Calculated properties

Q: What does LDA give for CdHg3S4 [P-43m]?
A: The formation energy referenced to the F-43m phases of HgS and CdS is 2.976 meV/atom.

Task: estimate the LDA result for NaTl-type lithium aluminide (+2% [110] uniaxial strain, lateral dimensions fixed).
Answer: N(E) within ~0.2 eV of E_F 0.173 states/eV per atom, average v_F 5.617 10⁵ m/s, E_strain 2.231 meV/atom and uniaxial stress (tension positive) 2.285 GPa

Q: What does PET-MAD-S 1.6 (machine-learned potential) give for TiTaAl2 [P4/mmm]?
A: The formation enthalpy is -0.37 eV per atom.

Q: What does GGA-PBEsol give for alpha-potassium hydrogen difluoride?
A: The VRH shear modulus G is 15.03 GPa, the VRH-averaged elastic modulus E is 38.48 GPa, the elastic constant C11 is 52.47 GPa, the elastic constant C12 is 25.29 GPa and the elastic constant C13 is 15.07 GPa.

Task: estimate the GGA-PBEsol result for Ta3NbC4 [P4/mmm].
Answer: crystal density 12.95 g/cc, mean nearest-neighbor separation 2.212 Å, cell length a 3.143 Å, c-axis length 8.875 Å and average Nb-site bond length (6 nearest neighbors) 2.224 Å

Q: What does GGA-PBEsol give for β-lead(II) fluoride?
A: The Poisson's ratio (Voigt–Reuss–Hill average) is 0.357, the speed of sound (longitudinal, polycrystalline) is 3.697 km/s, the v_t (polycrystal) is 1.742 km/s and the Debye temperature (elastic) is 226.9 K.
Experiment gives it a Poisson's ratio of 0.334 (fluorite, 298 K, Hill average of single-crystal elastic constants, resonance), a longitudinal speed of sound of 3.407 km/s (fluorite, single crystal, 298 K, Hill average of single-crystal constants, resonance), a transverse speed of sound of 1.7 km/s (fluorite, 298 K, Hill average of single-crystal elastic constants, resonance) and a Debye temperature of 218 K (β).

Q: What does GGA-PBE give for Ni2AgGe [Fm-3m] (on the lattice of Ni2AgSn)?
A: The magnetic moment per atom is 0.00 μB/atom.

Task: estimate the PBE0@PBE result for Li3Sb [Fm-3m] (-1.6% uniaxial strain along [110]).
Answer: computed band gap E_g 1.78 eV
Experiment gives unstrained Li3Sb (β, Fm-3m) a band gap of 1.25 eV.

Task: estimate the GGA-PBEsol result for Au2PdSn [P-6m2] (remark: doubtful).
Answer: mean nearest-neighbor separation 2.723 Å, cell length a 4.121 Å and c-axis length 5.507 Å

Q: What does GGA-PBEsol give for B3 aluminum phosphide?
A: The computed band gap E_g is 1.45 eV.
Measurements on AlP (F-43m) find a band gap of 2.45 eV (300 K, indirect).

Q: What does GGA-PBEsol give for fluorite-type vanadium dihydride?
A: The electrical resistivity at 300 K is 12.0 μΩ-cm.

Task: estimate the PBEsol+D3(BJ) result for zinc-blende BP [F-43m] (-1% uniaxial strain along [110]).
Answer: E_strain 1.477 meV/atom and uniaxial stress (tension positive) -4.041 GPa

Q: What does GGA-PBEsol give for NbIr [Pmma]?
A: The volume is 15.7 Å^3/atom.
Measurements on NbIr (P4/mmm) find a volume of 15.68 Å³/atom (diffraction).

Task: estimate the GGA-PBEsol result for wurtzite ZnO [P63mc] (at 6 GPa).
Answer: CBM effective mass 0.15 m_0
In the lab, ZnO (P63mc) at ambient pressure shows an electron mass of 0.29 m_e (single crystal, polaron mass, nearly isotropic, cyclotron resonance).

Q: What does PET-OMAD-S (machine-learned potential) give for TiNbC2 [P4/mmm] (remark: without LO-TO splitting)?
A: The highest-frequency Γ mode without LO–TO splitting is 620 cm^-1.

Task: estimate the GGA-PBEsol result for 2H-zinc sulphide (+2.25% biaxial strain parallel to (0001)).
Answer: lattice strain perpendicular to the (0001) planes -1.377 %